Simulation summary

orthorhombic AlInN₂(110) [wurtzite (10-10)] on top of α-Li₂O(111), coincidence cell 2 by r2SCAN+rVV10 => interfacial work of separation 1.78 J/m^2, shortest interfacial contact distance 1.82 Å, interfacial dipole 2.58 eV
Au(111)/SrSnO₃(001) interface by r2SCAN+rVV10 with HSE06 band edges => electron Schottky barrier 0.692 eV
wurtzite ZnSe (space group P63mc) by r2SCAN => shear modulus G 30 GPa, elastic modulus 77 GPa [measured: ZnSe (F-43m): shear modulus = 29.1 GPa, Young's modulus = 67.2 GPa (polycrystal, 298 K, chemical vapour deposited)]
monolayer HfS₂ stacked on monolayer BiITe by r2SCAN+rVV10 with HSE06 band edges (remark: this method failed a lab check: barrier for holes) => valence band discontinuity ΔEv (positive if higher in the bottom layer) 1.05 eV
CrB-type NiB(110) on top of TaN(101̄0) [P6̄2m], coincidence cell 4 by r2SCAN+rVV10 => shortest interfacial contact distance 2.08 Å
Pd₅Li₂P₃ (space group Cmc2₁) by r2SCAN => crystallographic density Dx 7.16 g cm⁻³, E_coh per atom 3.91 eV atom⁻¹, DOS at EF 0.305 per eV per atom
I4/mmm Ba2ZrS4(001) on P-42m AgIn5Se8(001) by r2SCAN+rVV10 => interfacial work of separation 0.483 J/m^2, shortest interfacial contact distance 2.41 Å, interfacial dipole -0.799 eV
GaSb/Hg0.25Cd0.75Se on GaSb(110) by HSE06 + SOC => valence band discontinuity ΔEv (positive if higher in the first layer) 1.26 eV, theoretical band gap Eg of the first layer 0.593 eV, theoretical band gap Eg of the second layer 0.922 eV
R-3c AlF3(01-12) on I-42m NiSi3P4(102) by r2SCAN+rVV10 with HSE06 band edges => valence band discontinuity ΔEv (positive if higher in the film) -6.87 eV, conduction band discontinuity ΔEc (positive if higher in the film) 2.96 eV
Bi/InGaAs₂(110) by r2SCAN with HSE06 band edges (remark: this method failed a lab check: a barrier's change between two contacts on one III–V crystal; this method failed a lab check: a barrier's change between two nitrides or other such compounds on Si or Ge) => electron Schottky barrier 0.0184 eV, hole Schottky barrier 0.501 eV
pyrochlore Sn₂Bi₂O₇ by r2SCAN => misfit strain for the best symmetry-preserving match to 4H-SiC(0001) 18.1 %, minimal coincident interface area (MCIA) with 4H-SiC(0001) at 2% tolerance 230 Å², lattice mismatch strain on 4H-SiC(0001) (best simple match that preserves symmetry) 18.1 %, misfit strain for the best simple match to 4H-SiC(0001) 18.1 %
P63/mmc Zr(10-10) on P42/mnm RuO2(110), fit 3 by r2SCAN+rVV10 => interfacial work of separation 5.99 J/m^2, shortest interfacial contact distance 2.04 Å, junction contact potential -1.65 eV
rhombohedral RbNdSe₂(0001) on top of cubic Si(111), coincidence cell 2 by r2SCAN+rVV10 => shortest interfacial contact distance 3.43 Å
I4/mmm In(001) on Pm-3m MgAu(100) by r2SCAN+rVV10 => interfacial work of separation 1.91 J/m^2, shortest interfacial contact distance 2.94 Å, junction contact potential -0.948 eV
cubic ZrO₂(111) with a hexagonal CdSe(101̄0) overlayer by r2SCAN+rVV10 with HSE06 band edges => valence band discontinuity ΔEv (positive if higher in the film) 2.37 eV, conduction band discontinuity ΔEc (positive if higher in the film) -1.16 eV
R-3m TlSbTe2(0001) on F-43m GaAs(111)B by r2SCAN+rVV10 with HSE06 band edges => valence band discontinuity ΔEv (positive if higher in the film) -0.290 eV, conduction band discontinuity ΔEc (positive if higher in the film) -1.49 eV